First-principles data

Calculations on a Se atom occupying a S lattice site (Se_S) in a sheet of BiInS (1 in 12) with HSE06 hybrid DFT yield an IP of 5.2 eV.

Calculations on Ag3Br6Rb (No. 1) with PET-MAD-S 1.6 (machine-learned potential) yield a heat of formation of -0.8 eV/atom.

Calculations on AlInSSe (No. 62) with rev-vdW-DF2 yield a heat of formation of -0.8 eV/atom.

With MACE-MPA-0 (machine-learned potential), we obtain for Hf5RhSb2 (I4/mcm) a heat of formation of -0.6 eV/atom.

Calculations on Nb3Si2 (No. 127) with GGA-PBEsol yield a stiffness matrix element C33 of 306.1 GPa, a stiffness matrix element C44 of 139.7 GPa, a Voigt-Reuss-Hill Poisson ratio ν_VRH of 0.257, a polycrystalline longitudinal sound velocity of 7.153 km s⁻¹, a transverse wave speed cT in a polycrystalline solid of 4.090 km s⁻¹ and a Debye temperature from elastic wave velocities of 541.7 K.

With DFT-LDA, we obtain for ScTiNi (P-62m) a density of electronic states g(E) within roughly 0.2 eV on either side of the Fermi level of 0.764 states/eV per atom.

In experiments on undoped SrSnO3 (Pnma), the band gap is 4.1 eV. Calculations on Ce substituting for Sr in SrSnO3 (Imma) (25% Ce) with PBEsol+SOC (remark: doubtful: the moment doesn't fit the electron count, so bands are partly filled on this k-mesh) yield a computed widest band gap in the vicinity of the Fermi level of 1.755 eV and a computed energy separation between the highest filled and lowest empty states of 0.000 eV.

With HSE06 hybrid DFT, we obtain for a neutral Nb vacancy defect (Vac_Nb) in Ir2Nb3Ti3 (No. 155) (32-atom cell) a density of electronic states g(E) within roughly 0.4 eV on either side of the Fermi level of 0.649 states/eV per atom.